With r2SCAN, we obtain for Ru3Ga in P63/mmc a mean atomic volume of 13.7 Å³/atom. With r2SCAN, we obtain for a (11-20)-oriented surface of trigonal PtB in P-3m1, no. 164 (7.7 Å thick film) a N(E) within ~0.2 eV of E_F of 0.232 states/eV per atom. Calculations on a (10-10)-oriented surface of hexagonal Ti3Co2Al3 in P-62m, no. 189 (17.4 Å thick film) with PBEsol yield a N(E) within ~0.2 eV of E_F of 0.712 states/eV per atom. Calculations on the (110) surface of Ti2FePtSb2 in I-42d (8.5 Å film) with vdW-DF3-opt2 (remark: doubtful: it includes the strain energy of another functional's geometry) yield a surface energy σ of 1.77 J/m^2. With HSEsol, we obtain for a (110) slab of CaLaS2 (thickness ≈ 12 Å, indexed as {100} in the underlying cubic cell, Mg substituted for the outermost Ca) a N(E) within ~0.2 eV of E_F of 0.331 states/eV per atom. Calculations on a (010)-oriented surface of monoclinic NaAuI3 in C2/m, no. 12 (8.1 Å thick film) with rVV10 yield an E_vac − E_CBM of 5.30 eV. Calculations on rock-salt MgSe in Fm-3m with LAK yield a hole effective mass m_h* harmonically averaged over directions of 0.442 mₑ. With rev-vdW-DF2, we obtain for MoOBr3Cl in P1 an E_form of -1.14 eV/atom. Calculations on a (11-20)-oriented surface of rhombohedral TaVMoC2 in R3m, no. 160 (6.0 Å thick film) with HSE06 yield a calculated band gap E_g of 0.00 eV. With r2SCAN, we obtain for the (11-20) surface of Ba2Pt2Al in R-3m (6.5 Å film) a surface energy σ of 0.62 J/m^2. Calculations on a neutral Y-on-Ga antisite (10-fold site) in YGa3 in C2/m (36-atom cell, Y-rich) with SevenNet-0 (machine-learned potential) yield a formation energy of -0.67 eV. With BLYP, we obtain for the (110) surface of TaAu2Cu in P4/mmm (6.2 Å film) a workfunction of 4.05 eV. With HSE06, we obtain for rhombohedral Sc6ReO12 in R-3, no. 148 a length of lattice vector a of 9.241 Å and a unit cell dimension c of 8.687 Å. In experiments on Sc6ReO12 (R-3), a = 9.248, c = 8.72 Å (single crystal, single-crystal X-ray diffraction). Calculations on a (010)-oriented surface of orthorhombic Ba2TiS3Se in Immm, no. 71 (9.8 Å thick film) with HSE06 yield an ionization potential of 4.84 eV. Calculations on a lead substitutional on silicon (Pb_{Si}) in β-MoSi2 in P6_222, no. 180 (1 of 18 replaced) with PBEsol yield an energy of substitution of 3.72 eV. With PET-OMat-S (machine-learned potential), we obtain for a neutral Pb vacancy (next to 1 Se and 5 Te) in Pb5CdSe3Te3 in P1 (24-atom cell, from the pure elements) a formation energy of 1.72 eV.